La₂Ag₃Ga (space group Cm) by PBEsol -> computed energy gap 0.0 eV
KF (space group Fm3̄m), -0.8% equibiaxial strain in (111) by HSE06 -> computed energy gap 8.1 eV; vs lab value: unstrained KF (Fm-3m): band gap = 10.8 eV
AuCuZnAl (space group F-43m) by HSE06 -> computed energy gap 0.0 eV
3C-Ag, under uniaxial strain of +1% in the [110] direction by HSE12s -> computed energy gap 0.0 eV; vs lab value: unstrained Ag (Fm-3m): band gap = 0 eV (a metal, no gap)
PdSi (space group P4/nmm) by HSE06 -> computed energy gap 0.0 eV; vs lab value: PdSi (B31, Pnma): band gap = 0 eV (a metal, no gap)
CsCl-type RhIn by HSE06 -> computed energy gap 0.0 eV
Mg₂TiSe₄ (space group Fd3̄m), under 1.5 GPa pressure by r2SCAN+D3(BJ) -> computed energy gap 1.6 eV
InAsSSe₃ (space group P1) by AM05 -> computed energy gap 1.1 eV
Sr6SSe3Te2 (space group C2/m), on the lattice of Ba6SSe3Te2 by PBE0+SOC -> computed energy gap 3.3 eV
Ba₂AlTaO₆ (space group P4/mmm) by HISS -> computed energy gap 3.1 eV
ordered HfGa₀.₅Al₁.₅ (space group R3̄m) by HSE06 -> computed energy gap 0.0 eV
ordered Ga₀.₃₇₅Al₀.₆₂₅As (space group R3m), lattice fixed to that of Ga₃Al₅P₈ by PBEsol -> computed energy gap 1.1 eV
Ir3Ga2Al (space group P4/mmm), +1.5% biaxial strain in the (001) plane by r²SCAN -> computed energy gap 0.0 eV
ScTiNi2 (space group P4/mmm) by r²SCAN -> computed energy gap 0.0 eV
Ca₂SnSe₂S (space group Imm2), +1.5% equibiaxial strain in (001) by r²SCAN -> computed energy gap 1.5 eV
YAgAuIn (space group I4̄m2) by HSE06 -> computed energy gap 0.0 eV
TiZrS₂Se₂ (space group P3̄m1), under 6 GPa pressure by HSE06+D3(BJ) -> computed energy gap 0.0 eV
Mg₂AlIn₃Se₈ (space group R3̄m) by PBEsol -> computed energy gap 0.9 eV
Ba₂Cu₂Cd₂S₅ (space group C2/m), under uniaxial strain of -2% in the [001] direction by DD-RSH-CAM+SOC -> computed energy gap 2.7 eV; vs lab value: unstrained Ba2Cu2Cd2S5 (C2/m): band gap = 2.21 eV (UV-vis diffuse reflectance)
InGa₃P₂Sb₂ (space group P4̄m2) by r²SCAN -> computed energy gap 0.3 eV
MgB₂GeO₆ (space group R3̄), +4.5% equibiaxial strain in (112̄0) by HSE06 -> computed energy gap 6.0 eV
MnRu (space group P4/mmm) by WC -> computed energy gap 0.0 eV
ordered Ti₃Te₁.₅Se₀.₅ (space group Amm2) by LDA -> computed energy gap 0.0 eV
CsRbCdMg₂O₄ (space group Cm) by HSE06 -> computed energy gap 3.0 eV